orthorhombic C5H5NO3 in Pnma
functional: rVV10
volume per atom: 9.6 Å3/atom
measured: volume = 10.29 Å³/atom (293 K, diffraction)

monoclinic C16H6Cl2N4 in P2_1/c
functional: DFT (LDA)
volume per atom: 10.2 Å3/atom
measured: volume = 11.69 Å³/atom (296 K, diffraction)

orthorhombic Ta7In in Cmmm, under an applied pressure of 9 GPa
functional: DFT-PBEsol
volume per atom: 17.2 Å3/atom

trigonal Ti5Cu3Ga2 in P3m1
functional: DFT-PBEsol
volume per atom: 14.9 Å3/atom

rock-salt cadmium(II) oxide, ε_[001] = -3%, uniaxial
functional: MACE-MPA-0 (machine-learned potential)
volume per atom: 13.5 Å3/atom
measured: unstrained CdO (Fm-3m): volume = 12.95 Å³/atom (diffraction)

orthorhombic Cd3Zn2Se4Te in Imm2
functional: DFT (r2SCAN)
volume per atom: 27.3 Å3/atom

monoclinic RhPd2Pt2 in C2/m
functional: MACE-MPA-0 (machine-learned potential)
volume per atom: 15.2 Å3/atom

rhombohedral ZnSnBr6 in R-3
functional: DFT-PBEsol
volume per atom: 27.3 Å3/atom